First-principles data

In experiments on CuAgIn2Se4 (alloy, I-42d), the band gap is 1.14 eV (film, optical absorption).
Task: estimate the LDA result for tetragonal copper silver indium selenide (CuAgIn₂Se₄) (I4̄, no. 82).
Answer: calculated band gap 0.00 eV

Experimentally, unstrained SnS2 (CdI2 type, berndtite, P-3m1) has a band gap of 2.2 eV.
Task: estimate the PBEsol result for cubic tin disulfide (Fd3̄m, no. 227) (uniaxial strain ε = -1.2% along [001]).
Answer: calculated band gap 1.00 eV

Task: estimate the DD-r²SCANH result for triclinic manganese hexafluorotitanate (P1̄, no. 2).
Answer: calculated band gap 5.35 eV

Q: What does HSE06 give for cubic W-Fe compound WFe₃ (Pm3̄m, no. 221) (remark: doubtful: the cell isn't fully relaxed)?
A: The calculated band gap is 0.00 eV.